Simulation summary

Rb5H3Cl2(100) surface [C2/m, monoclinic], thickness t = 12.5 Å by GAM -> E_vac − E_VBM 3.47 eV
SrNiTeO6(11-20) surface [P312, trigonal], thickness t = 7.5 Å by PBEsol (remark: doubtful: the cells may be in different spin or electronic states, so their differences needn't come from the stated change) -> E_vac − E_VBM 6.04 eV
AsP [C2/m, monoclinic], two-dimensional crystal, number of layers: 1 by HSE06+D3(BJ) -> E_vac − E_VBM 6.23 eV
ordered In0.5Al0.5Sb(11-20) surface [R3m, rhombohedral], thickness t = 9.0 Å by PBEsol+D3 -> E_vac − E_VBM 4.67 eV
ordered In0.5Al0.5S(100) surface [I4/mcm, tetragonal], thickness t = 3.9 Å by HSE06 -> E_vac − E_VBM 6.02 eV
Hf3S3Se2Te [Cm, monoclinic], two-dimensional crystal, number of layers: 1 by rev-vdW-DF2 (remark: doubtful) -> E_vac − E_VBM 5.15 eV
CaMg2S3 [Immm], (010) surface, 13.5 Å film by r2SCAN -> E_vac − E_VBM 5.43 eV
RbHgBiBr6 [P312], (11-20) surface, 11.0 Å film by PBEsol -> E_vac − E_VBM 6.77 eV
Zr3N4(11-20) surface [R-3m, rhombohedral], thickness t = 6.8 Å by HSE06 -> E_vac − E_VBM 4.25 eV
Cs4RuO4 [I4/m], (100) surface, 17.0 Å film by PBEsol (remark: not the ground state) -> E_vac − E_VBM 1.38 eV
RaMg2S3 [Immm], (010) surface, 13.0 Å film by r2SCAN -> E_vac − E_VBM 4.93 eV
Ge4Si [C2/m], (100) surface, 11.5 Å film, hydrogen-capped by PBEsol -> E_vac − E_VBM 4.56 eV
Li2SnF6(001) surface [P4_2/mnm, tetragonal], thickness t = 18.4 Å by LDA -> E_vac − E_VBM 8.94 eV
Mg5ZnO6 [P-4m2], (110) surface, 11.9 Å film by LDA -> E_vac − E_VBM 5.22 eV
Sr2Nb2O7(110) surface [C2/m, monoclinic], thickness t = 5.6 Å by HSE03 -> E_vac − E_VBM 7.33 eV
BaMgAsH(11-20) surface [P3m1, trigonal], thickness t = 9.0 Å by HISS -> E_vac − E_VBM 4.70 eV
KGeNO [Pca21], (100) surface, 14.4 Å film by HISS+SOC -> E_vac − E_VBM 6.02 eV
ordered Cs0.5K0.5NaTe(10-10) surface [P-3m1, trigonal], thickness t = 18.5 Å by LDA -> E_vac − E_VBM 4.25 eV
ZrS2 [R-3m, rhombohedral], two-dimensional crystal, thickness of 4 layers by vdW-DF3-opt1 -> E_vac − E_VBM 6.49 eV [lab value: ZrS2 (P-3m1): ionisation energy 6.9 eV (single crystal, (001) face, photoemission threshold)]
CuAsSe2, (100)-oriented film, thickness: approx. 8 Å, indexing: ordered cell by r2SCAN -> E_vac − E_VBM 5.01 eV
CrPS4 [C2/m, monoclinic], two-dimensional crystal, number of layers: 1 by r2SCAN+rVV10 -> E_vac − E_VBM 6.13 eV
Al6AsSb5(100) surface [C2, monoclinic], thickness t = 12.9 Å by HSE12 -> E_vac − E_VBM 5.48 eV
HRhS2 [Pmn2_1, orthorhombic], two-dimensional crystal, thickness of 2 layers by HSE06+D3 -> E_vac − E_VBM 6.08 eV
HfSn2S6 [C2/m, monoclinic], two-dimensional crystal, number of layers: 1 by r2SCAN -> E_vac − E_VBM 6.95 eV